Simulation summary

r²SCAN run on AlAcO3 (Pm-3m) finished: density = 8.70 g/cm³, energy above competing phases = -112 meV/atom, cohesive energy = 6.72 eV/atom
r²SCAN run on Mg3TeO6 (R3) finished: shear modulus = 88 GPa, Young's modulus = 220 GPa
effective-mass theory with HSE06 parameters and dopant level run on GaP containing 1×10¹⁷ Zn atoms/cm³ and strained by +0.19% finished: binding energy = 55.6 meV, rms radius = 2.17 nm
r²SCAN run on La₂ScInO₆ (R3, No. 146) finished: magnetic moment = 0.0 μB/atom
PBEsol run on InSe: monolayer InSe with 3 O and 1 Se added, structure 854622 finished: energy from the start = -5.73 eV
r²SCAN run on LaYSe₃ (Pnma, No. 62) finished: computed band gap = 1.7 eV
rev-vdW-DF2 run on Li₃CuO₂ (Pn3̄m, No. 224) finished: formation energy = -1.4 eV/atom
r2SCAN+rVV10 run on Sr₂InN (001) (Pmma, No. 51) finished: surface energy = 0.5 J/m2
HSE06+D3 run on AgBiP₂S₆ (P1̄, No. 2) finished: computed band gap = 2.0 eV [observed: band gap = 1.7 eV (powder, 295 K, diffuse reflectance)]
RPBE harmonic vibrations run on Pt₃Sn-coated ruthenium (0001) at 150 °C under a strain of +1% finished: M-CO stretch of atop CO = 438 cm⁻¹, C-O stretch of atop CO = 2054 cm⁻¹
r²SCAN run on Sc₂Ir₂B₈H (Pm, No. 6), no spin finished: formation energy = -0.5 eV/atom
GGA-PBE run on BaLa₄Y₅ (0001) (P6̄m2, No. 187) finished: surface energy = 0.4 J/m2
r²SCAN run on RaAcGaO4 (I4mm) finished: volume = 15 Å³/atom
HSE06, with the vacuum from r2SCAN+rVV10 run on PbVO₃Cl (010) (Pca2₁, No. 29) finished: ionisation energy by HSE06 = 8.00 eV, electron affinity by HSE06 at the most stable face = 5.27 eV
HSE run on Pb₃Mg₄TiO₁₂ (R3, No. 146) finished: computed band gap = 2.7 eV
r2SCAN+rVV10 run on Bi₂O₂Se (101) (I4/mmm, No. 139) finished: surface energy = 0.7 J/m2
HSE run on chalcopyrite CuAlSe₂ finished: computed band gap = 2.3 eV [observed: band gap = 2.74 eV (single crystal, 77 K, photoreflectance A exciton)]
r²SCAN run on MgAl₂Se₄ (R3̄m, No. 166) finished: electronic permittivity by r2SCAN = 5.28
r²SCAN run on BaYSi₄N₇ (P6₃mc, No. 186) finished: magnetic moment = 0.0 μB/atom
r2SCAN hyperfine tensors run on 3C-SiC:ClV⁺ (3.32% C-13, 0.5% Si-29) with strain (%) = (0, 0, +1) finished: nuclear memories per centre = 0.495
r2SCAN+rVV10 run on GaGe14VO32 (Cm) finished: formation energy = -1.9 eV/atom
r²SCAN run on body-centered tetragonal Li₃BN₂ finished: formation energy = -1.0 eV/atom [observed: Li3BN2 (phase not stated): formation enthalpy = -534.5 kJ/mol (298 K, oxide melt solution calorimetry)]
HSE06 trap levels in a Markov noise model with charge-sheet steps run on threefold F in HfO2, 4.6 nm on 1.6 nm of SiO2 with a dipole of +0.4 V finished: log10 of the telegraph noise in µV = 2.51
r²SCAN run on KLi₄Nb₅O₁₀ (P6̄m2, No. 187) finished: density = 5.67 g/cm³, energy above competing phases = 10 meV/atom, cohesive energy = 5.93 eV/atom